Simulation summary

Ti2CN (#25), -0.8% uniaxial strain along [010]
functional: PBEsol
density of states N(E) averaged over approximately EF ± 0.2 eV: 0.753 states/eV per atom
average Fermi velocity: 2.337 10⁵ m/s
elastic strain energy: 0.800 meV per atom
uniaxial tensile stress (negative in compression): -3.299 GPa

Nb2PtS2Se4 (P3m1)
functional: rev-vdW-DF2
density of states N(E) averaged over approximately EF ± 0.2 eV: 0.497 states/eV per atom

TiPtS2Se2 (#10), on the lattice of SnPtS2Se2
functional: PBEsol
remark: doubtful
density of states N(E) averaged over approximately EF ± 0.2 eV: 0.341 states/eV per atom

Cu (Fm-3m)
functional: AM05
density of states N(E) averaged over approximately EF ± 0.2 eV: 0.295 states/eV per atom
average Fermi velocity: 10.99 10⁵ m/s
G_Hill: 60.38 GPa
Young's modulus (Voigt–Reuss–Hill average): 161.3 GPa
C11: 204.3 GPa
C12: 143.7 GPa
expt.: shear modulus = 44 GPa (fcc), Young's modulus = 125 GPa (fcc, 298 K), C11 = 168.4 GPa (single crystal, 300 K, adiabatic), C12 = 122 GPa

HfReS3Se (#156), on the lattice of MoReS3Se
functional: r²SCAN+rVV10
density of states N(E) averaged over approximately EF ± 0.2 eV: 0.769 states/eV per atom

MoReS4 (Pm), -1% uniaxial strain along [100]
functional: PBE+D3(BJ)
density of states N(E) averaged over approximately EF ± 0.2 eV: 0.467 states/eV per atom
elastic strain energy: 0.857 meV per atom
uniaxial tensile stress (negative in compression): -1.490 GPa

Al2PI (#187)
functional: rev-vdW-DF2
density of states N(E) averaged over approximately EF ± 0.2 eV: 0.370 states/eV per atom

In2AlNSb2 (#119), -1% biaxial strain in the (001) plane
functional: PBEsol
density of states N(E) averaged over approximately EF ± 0.2 eV: 0.352 states/eV per atom
elastic strain energy: 0.749 meV per atom
average in-plane stress (tensile positive): -0.373 GPa